DFT results

## CdS in R3m, (11-20) surface, 4.1 Å film
r2SCAN+D3(BJ) results
ionisation energy: 6.34 eV
expt.: CdS (P63mc): ionisation energy 7.26 eV (photoemission)

## Se6 Sn2 Te1, 2D sheet
r2SCAN+D3(BJ) results
ionisation energy: 5.80 eV

## Al1 Ca2 O6 Ta1 in P21/c, F at the O position (F_O) (site 1 of 3), 1 of 24 replaced
HSE06 results
lattice parameter along the a axis: 5.398 Å
cell parameter along the b axis: 5.433 Å
lattice constant c: 9.304 Å
avg. dopant–NN distance (2 neighbors): 2.083 Å
volume change per atom: 0.633 %

## Ge2 Mo1 Si2 W1 in Amm2, neutral vacant Mo site (Va_Mo), 36-site supercell, all Δμ = 0 relative to the elemental phases
r2SCAN+SOC results
remark: doubtful: it includes the strain energy of another functional's geometry
formation energy: 2.87 eV

## Rb2YScSe4 in P2/m, Hf substituting for Sc, 1 in 4
AK13 results
remark: doubtful
total spin moment m_s of the cell: 1 μ_B

## Fe1 Mn1 Ni12 Pt2 in P4/mmm
r2SCAN results
lattice parameter along the a axis: 5.074 Å
lattice constant c: 7.138 Å

## Ca1 Ir3 Ti2(1 1 0) in P4/mmm, 8.6 Å thick film
PET-MAD-S 1.6 (machine-learned potential) results
surface energy σ: 1.99 J m-2

## As2 Se1 Te2, neutral As-on-Se antisite defect (As_Se) in a sheet, 60-atom host supercell
r2SCAN results
electron work function: 5.05 eV

## Zr5Sb3S in P63/mcm, Pb substituting for Sb, 1 in 12
HSE06 results
DOS within ~0.4 eV of E_F: 0.447 states/eV per atom

## Ga2 In3 P2 Sb3 in Cm, neutral Ga-on-P antisite defect (Ga_P) (next to 4 In), 30-site supercell, all Δμ = 0 relative to the elemental phases
HSE06 results
remark: doubtful: it includes the strain energy of another functional's geometry
formation energy: 2.19 eV

## Na2 Pt1 Te2(1 0 0) in Cmc21, 7.8 Å thick film
HSE12s results
calculated VBM–CBM gap: 1.67 eV

## Mn3 S8 Y3 in R-3m, neutral vacant Y site (Va_Y), 28-site supercell, all Δμ = 0 relative to the elemental phases
HSE06 results
remark: not the ground state; doubtful: it includes the strain energy of another functional's geometry
formation energy: 9.52 eV

## Al6 Ir3 Rh1 in P3m1
optB88-vdW results
DOS within ~0.4 eV of E_F: 0.470 states/eV per atom

## HfTiW14 in Cmmm, neutral W vacancy (site 2 of 6), 32-atom cell, from the pure elements
HSE06 results
remark: doubtful: it includes the strain energy of another functional's geometry
formation energy: 4.87 eV

## F2 Mn1 S6 in C2/m
rVV10 results
remark: not the ground state
maximum local spin moment: 4.310 μ_B

## scandium sesquisulfide in Fddd, Bi at the S position (Bi_S) (site 1 of 2), 1 of 24 replaced
PBEsol results
remark: doubtful
total spin moment m_s of the cell: 0.459 μ_B
maximum local spin moment: 0.127 μ_B

## 1T-platinum diselenide in P-3m1
r2SCAN+D3(BJ) results
lattice parameter along the a axis: 3.729 Å
lattice constant c: 5.237 Å
expt.: a = 3.728, c = 5.081 Å (Cd(OH)2 type, 293 K, X-ray powder diffraction)

## CuMnBr6 in C2/m, neutral Br interstitial, 24-atom cell
rVV10 results
maximum host-atom displacement: 1.850 Å

## Si2 Ti1 Zr2(1 0 0) in P4/mbm, 3.4 Å thick film
PBEsol+DMFT results
calculated VBM–CBM gap: 0.00 eV

## Ba2 Cd1 in I4/mmm, Al at the Cd position (Al_Cd), 1 of 9 replaced
r2SCAN results
substitutional energy: 0.39 eV

## Co4 Cu2 Ni1(11-20) in R-3m, 6.2 Å thick film
PBEsol results
electron work function: 4.62 eV

## Pt1 Ta2(1 1 0) in I4/mmm, 9.9 Å thick film
PBEsol results
calculated VBM–CBM gap: 0.00 eV

## magnesium pyrovanadate in C2/m, neutral vacant O site (Va_O) (4-fold site), 33-atom host supercell
LDA results
calculated highest occupied to lowest unoccupied eigenvalue gap: 0.081 eV

## I3 Nb1 Te1 in P2/c, 2D sheet, 2L
LDA results
ionisation energy: 5.12 eV